Simulation summary

[optB88-vdW] CuCrO2 (R-3m), at 6 GPa (remark: doubtful: the cell isn't fully relaxed): N(E) within ~0.2 eV of EF = 0.672 states/eV per atom, ⟨vF⟩ = 2.918 10⁵ m/s, electron spin polarization in an energy window around EF = 15.85 %, maximum site-projected spin moment = 1.230 μ_B [experimental value: CuCrO2 (R-3m) at ambient pressure: ordered moment = 2.8 μB (single crystal, for Cr, 5 K, neutron diffraction)]
[r2SCAN] Cr3AlB4 (chromium aluminum boride) (Pmmm, orthorhombic): N(E) within ~0.2 eV of EF = 0.407 states/eV per atom
[revPBE] tungsten phosphide (WP) (P-6m2, hexagonal): N(E) within ~0.2 eV of EF = 0.378 states/eV per atom, ⟨vF⟩ = 6.871 10⁵ m/s
[PBEsol] MnCoNi (P3m1): N(E) within ~0.2 eV of EF = 1.609 states/eV per atom, ⟨vF⟩ = 1.985 10⁵ m/s, electron spin polarization in an energy window around EF = 18.98 %, maximum site-projected spin moment = 2.131 μ_B
[PBEsol] ZrNb2MoN4 (P2/m), +1.6% uniaxial strain along [010], other dimensions held: N(E) within ~0.2 eV of EF = 0.298 states/eV per atom, elastic strain energy = 3.999 meV/atom, axial stress under uniaxial loading (tensile positive) = 7.534 GPa
[r2SCAN] Heusler Ni2CuSb: N(E) within ~0.2 eV of EF = 0.496 states/eV per atom, ⟨vF⟩ = 6.416 10⁵ m/s
[LDA] δ-titanium nitride, -1% biaxial strain in the (001) plane: N(E) within ~0.2 eV of EF = 0.387 states/eV per atom, ⟨vF⟩ = 7.500 10⁵ m/s, elastic strain energy = 5.037 meV/atom, mean in-plane stress σ∥ (positive = tensile) = -8.521 GPa
[LDA (VWN)+SOC] TiSe2, sheet: N(E) within ~0.2 eV of EF = 0.294 states/eV per atom
[PBEsol] ordered HfGe0.5Sn0.5 (R3m, rhombohedral): N(E) within ~0.2 eV of EF = 0.500 states/eV per atom, ⟨vF⟩ = 4.346 10⁵ m/s, polycrystalline shear modulus in the Voigt-Reuss-Hill approximation = 39.98 GPa, aggregate Young's modulus Y (VRH) = 105.5 GPa, elastic modulus C11 = 120.0 GPa, elastic modulus C12 = 66.29 GPa
[PBE] Ba-Mg compound BaMg4 (I4/mmm, tetragonal): N(E) within ~0.2 eV of EF = 0.739 states/eV per atom
[LAK] CSi3 (R-3m, rhombohedral): N(E) within ~0.2 eV of EF = 0.150 states/eV per atom
[PBE] TiMoC (P3m1), +1% uniaxial strain along [0001], other dimensions held: N(E) within ~0.2 eV of EF = 0.599 states/eV per atom, ⟨vF⟩ = 1.939 10⁵ m/s, elastic strain energy = 1.338 meV/atom, axial stress under uniaxial loading (tensile positive) = 3.819 GPa
[PBEsol] magnesium peroxide (MgO2) (P4_2/mnm, tetragonal): N(E) within ~0.2 eV of EF = 1.625 states/eV per atom
[PBE] Ir2PtNiSi4 (iridium platinum nickel silicide) (Pm, monoclinic), -2% biaxial strain in the (001) plane: N(E) within ~0.2 eV of EF = 0.202 states/eV per atom
[PBE] Ti3Ni3GeSi2 (P-62m, hexagonal), at 12 GPa: N(E) within ~0.2 eV of EF = 0.589 states/eV per atom
[r2SCAN+D3(BJ)] fluorite-type purple plague, +1.6% uniaxial strain along [001], other dimensions held: N(E) within ~0.2 eV of EF = 0.297 states/eV per atom, ⟨vF⟩ = 11.21 10⁵ m/s
[PBEsol] PdNi3Si4 (Pm): N(E) within ~0.2 eV of EF = 0.285 states/eV per atom
[PBEsol] Pb2CoN2 (lead cobalt nitride) (I4/mmm, tetragonal) (remark: not the ground state): N(E) within ~0.2 eV of EF = 0.712 states/eV per atom, electron spin polarization in an energy window around EF = -37.43 %, maximum site-projected spin moment = 1.686 μ_B
[LDA] CoNi3GeSi3 (Pm, monoclinic), +3% biaxial strain in the (010) plane, other dimensions held: N(E) within ~0.2 eV of EF = 0.308 states/eV per atom, elastic strain energy = 25.22 meV/atom, mean in-plane stress σ∥ (positive = tensile) = 10.73 GPa
[rev-vdW-DF2] MoSnSe4 (P-6m2), on the lattice of MoReSe4: N(E) within ~0.2 eV of EF = 0.359 states/eV per atom
[PBE] GeTaCSn (Pmm2), at 15 GPa: N(E) within ~0.2 eV of EF = 0.481 states/eV per atom
[PBE] rubidium (Rb) (I4_1/amd, tetragonal): N(E) within ~0.2 eV of EF = 0.883 states/eV per atom, ⟨vF⟩ = 6.275 10⁵ m/s
[PBE] AuCdSn8 (C222) (remark: doubtful): N(E) within ~0.2 eV of EF = 0.349 states/eV per atom
[PBE] Ni-Cu-Sn compound Ni3Cu3Sn2 (Pmm2, orthorhombic), -1% biaxial strain in the (001) plane: N(E) within ~0.2 eV of EF = 0.548 states/eV per atom, elastic strain energy = 1.548 meV/atom
[PBEsol] SnGeSi (Imm2), +3% uniaxial strain along [100] (remark: doubtful): N(E) within ~0.2 eV of EF = 0.067 states/eV per atom
[r2SCAN+D3(BJ)] InBSb2 (R3m, rhombohedral), at 1 GPa: N(E) within ~0.2 eV of EF = 0.152 states/eV per atom, ⟨vF⟩ = 4.361 10⁵ m/s
[optB88-vdW] Co-Cu compound Co2Cu3 (R-3m, rhombohedral): N(E) within ~0.2 eV of EF = 0.914 states/eV per atom, electron spin polarization in an energy window around EF = -61.95 %, maximum site-projected spin moment = 1.523 μ_B
[MS2] boron nitride (BN) (P-6m2, hexagonal): N(E) within ~0.2 eV of EF = 0.198 states/eV per atom, ⟨vF⟩ = 9.115 10⁵ m/s, ΔE relative to the WZ phase = 2681 meV/atom
[PBE] tungsten mononitride (WN) (I4/mmm, tetragonal): N(E) within ~0.2 eV of EF = 0.397 states/eV per atom, ⟨vF⟩ = 3.583 10⁵ m/s
[PBE+D3(BJ)] BiGaPAs (P3m1, trigonal), on the lattice of InGaPAs (remark: doubtful): N(E) within ~0.2 eV of EF = 0.284 states/eV per atom, ⟨vF⟩ = 5.539 10⁵ m/s
[LDA] YSnPI2 (P-6m2), at 6 GPa (remark: doubtful): N(E) within ~0.2 eV of EF = 0.290 states/eV per atom
[WC] Cd2SO (P4/mmm, tetragonal) (remark: doubtful): N(E) within ~0.2 eV of EF = 0.014 states/eV per atom